compound  symmetry  system  functional  remark  result  lab value
(0001)-oriented GaAlO3 surface  R-3, rhombohedral  slab thickness = 4.5 Å  MACE-MPA-0 (machine-learned potential)  -  surface energy per unit area 1.08 J m⁻²  -
α-germanium monoselenide  -  2D sheet, number of layers: 1  LDA  -  electron affinity (EA) 3.56 eV  GeSe (Pnma): electron affinity 4.27 eV (ionisation energy less the band gap)
CaNi2As2  I4/mmm, tetragonal  P_As, 1-in-10 replacement  PET-OMAD-S (machine-learned potential)  -  energy of substitution -0.66 eV  -
tantalum mononitride (TaN)  P-6m2, hexagonal  (11-20) slab, slab thickness = 7.3 Å  r²SCAN  -  density of states N(E) averaged over approximately E_F ± 0.2 eV 0.486 states/eV per atom  -
Ta2AsP  Imm2  under -1% of biaxial strain in the (001) plane ({001} on the underlying tetragonal axes)  GGA-PBE  -  density of states N(E) averaged over approximately E_F ± 0.4 eV 0.198 states/eV per atom  -
MoCrC2  P63/mmc  -  GGA-PBEsol  -  unit-cell edge length a 2.795 Å; lattice constant c 10.87 Å  -
SnGe  R-3m  -  GGA-PBE  -  formation energy 0.02 eV atom⁻¹  -
(100)-oriented theta-aluminum oxide surface  C2/m, monoclinic  slab thickness = 5.8 Å  PW91  -  calculated band gap 4.16 eV  bulk Al2O3 (θ, C2/m): band gap 7.4 eV
GeSi3  P2/m  -  MACE-MPA-0 (machine-learned potential)  -  formation energy 0.00 eV atom⁻¹  -
BiSbTe3  R3m, rhombohedral  2D sheet, number of layers: 1  vdW-DF  -  electron affinity (EA) 4.16 eV  -
MgZn  Pmmn  -  PET-OMat-S (machine-learned potential)  -  volume 18.5 A^3/atom  -
InAlN2  Pmc21  -  GGA-PBE  -  calculated lowest direct bandgap 1.446 eV  Al0.5In0.5N (alloy, wurtzite, P63mc): optical gap 2.56 eV (film, sputtered on sapphire, degenerate n-type 10^20-10^21 cm-3, Burstein-Moss shifted)
(100)-oriented Pd2GeSi surface  P2_1, monoclinic  slab thickness = 9.8 Å  GGA-PBE  -  electron work function 4.54 eV  -
SiC  C2/m  (100) surface, 19.9 Å film  LDA  doubtful: it includes the strain energy of another functional's geometry  surface energy per unit area 1.55 J m⁻²  SiC (hexagonal, P63mc): mean surface energy 3 J/m²
Ca4In4SbAs3  R3m, rhombohedral  P_Sb, 1-in-4 replacement  PET-MAD-S 1.6 (machine-learned potential)  -  energy of substitution -0.30 eV  -
Sn3PtSe8  C2/m, monoclinic  2D sheet, 2 ML  vdW-DF-cx  -  electron affinity (EA) 5.07 eV  -